Simulation summary

Compound	Space group	experiment	Theory	Remark	Result
KScTe2	R-3m	-	PBEsol	-	static relative permittivity 16.3
Ba2NbO3F2	I4mm	-	r2SCAN+rVV10	-	atomic volume 16.5 Å3/atom
K₄S₃Cl₂	Pmn2₁, orthorhombic	-	r2SCAN+rVV10	-	formation energy -1.50 eV atom⁻¹
tetragonal β-Bi₂O₃	-	-	r2SCAN	without LO-TO splitting	highest Γ-point phonon frequency 634 cm⁻¹
CsBrO₃	R3m, rhombohedral	-	HSE06	-	atomic volume 21.3 Å3/atom
ScAlB₄	Immm, orthorhombic	-	r2SCAN, for the best-conducting or the mean polarisation	above a zero of ε1 at 1.89 eV that is too damped to count	lowest plasmon excitation energy (polarization-averaged or polarized along the best-conducting direction) 20.42 eV
Ba₂PdHg	Amm2, orthorhombic	-	PBE	-	atomic volume 35.5 Å3/atom
InNbO₃	I4₁md, tetragonal	-	r2SCAN	-	atomic volume 15.0 Å3/atom
TcAlGe	C2/m, monoclinic	-	r2SCAN	-	net magnetic moment μ 0.00 μB per atom
PdSeS	Pca2₁, orthorhombic	-	r2SCAN+rVV10	-	atomic volume 20.5 Å3/atom
Pt₄Be₃	I4/mmm, tetragonal	-	r2SCAN	-	lowest principal value of ρ_e-ph at 300 K from the r2SCAN functional 6.02 μΩ cm; r2SCAN electrical resistivity anisotropy ratio (max/min) 1.6; r2SCAN electron-phonon resistivity at 77 K in the Ziman approximation 1.15 μΩ cm; temperature coefficient of the phonon-limited resistivity at 300 K in r2SCAN 0.38 % per K; electron transport lifetime τ_tr at 300 K (Drude model, r2SCAN) 18.7 fs; r2SCAN plasma frequency 6.18 eV
Th3Al2Si3H	P-62m	-	r2SCAN	-	lowest principal value of ρ_e-ph at 300 K from the r2SCAN functional 35.28 μΩ cm; r2SCAN electrical resistivity anisotropy ratio (max/min) 1.33; r2SCAN electron-phonon resistivity at 77 K in the Ziman approximation 6.31 μΩ cm; temperature coefficient of the phonon-limited resistivity at 300 K 0.38 % per K; electron transport lifetime τ_tr at 300 K (Drude model, r2SCAN) 11.4 fs; r2SCAN plasma frequency 3.18 eV
Pb₂CdSn₂Te₅	R3̄m, rhombohedral	-	r2SCAN+rVV10	-	formation energy -0.38 eV atom⁻¹
LiInTe₂	P4̄m2, tetragonal	-	the Wannier-Mott model (on r2SCAN's masses and permittivity)	-	a_exc (Wannier-Mott) 31.2 Å; excitonic binding energy E_B from the Mott–Wannier model 0.035 eV
skippenite (Bi2TeSe2)	R-3m	formation enthalpy = -128 kJ/mol	r2SCAN+rVV10	-	formation energy -0.35 eV atom⁻¹
SrSb₂O₆	R32, rhombohedral	-	HSE06	-	calculated direct gap E_g^dir 2.10 eV; density 6.01 g/cm3; ΔE vs. competing phases 213 meV atom⁻¹
LiGaSi₂O₆	C2/c, monoclinic	volume = 10.13 Å³/atom (323 K, diffraction)	HSE06	-	atomic volume 10.2 Å3/atom
ZnSe8	C2	-	r2SCAN+rVV10	-	atomic volume 24.1 Å3/atom
KHgF₃	Pm3̄m, cubic	-	r2SCAN	-	net magnetic moment μ 0.00 μB per atom
In₆Te₂Se₇	P31m, trigonal	-	PBE	-	net magnetic moment μ 0.00 μB per atom
LiMg₂Zr	Fm3̄m, cubic	-	r2SCAN	-	site magnetic moment (max.) 0.73 μ_B; saturation magnetisation μ_0M_s 0.00 T; magnitude of the spin polarization at the Fermi level 0.0 %; lowest energy among non-FM spin configurations, referenced to FM -45 meV per magnetic atom
AlB2-type VB₂	-	band gap = 0 eV (a metal, no gap)	r2SCAN	-	calculated band gap 0.00 eV
CsAg2Bi	R-3m	-	r2SCAN+rVV10	-	calculated band gap 0.00 eV
NbNTeO₇	C2, monoclinic	-	r2SCAN+D4	-	density 4.01 g/cm3